DFT results

Ti3HBr5 (Cm, no. 8) by rev-vdW-DF2 => volume 21 Å³/atom
AlSbO4 (P-421m) by r2SCAN => theoretical band gap 2.5 eV
Gd2Th2UO10 (C2/m, no. 12) by r2SCAN => density 9.58 g/cm³, energy above competing phases 22 meV/atom, cohesive energy 7.44 eV/atom
WFeAl2Si2 (F222, no. 22), (011) surface plane, spin polarisation off by r2SCAN => surface energy 2.1 J/m2
Ti3O5(OH)2 (Cm, no. 8) by HSE06 => volume 11 Å³/atom; vs measured: Ti3O5(OH)2 (C2/m): volume 11.31 Å³/atom (300 K, diffraction)
LaSb (P63/mmc) by HSE06 => theoretical least direct gap 0.62 eV, theoretical band gap with spin-orbit coupling 0.06 eV; vs measured: LaSb (NaCl type, Fm-3m): band gap 0 eV (a metal, no gap)
Ca2Sc2O5 (Cmcm) by PBE0 => volume 12 Å³/atom
Sr16PtTe15O64 (P2, no. 3) by r2SCAN => energy of formation -1.9 eV/atom
TlAg2AlS4 (I-4), (100) surface by r2SCAN+rVV10 => surface energy 0.7 J/m2
ThNi5 (P6/mmm, no. 191) by r2SCAN => root-mean-square Fermi velocity 2.98 10⁵ m/s, plasma frequency along a 3.43 eV, plasma frequency along b 3.43 eV, plasma frequency along c 4.09 eV
Ti4Ru3Pt (Pmmm, no. 47) by r2SCAN => volume 15 Å³/atom
CaAlSnN3 (R3m, no. 160) by derived from HSE06, and from the study of doping limits (r2SCAN, against HSE06's band edges) => span between the two doping limits 1.35 eV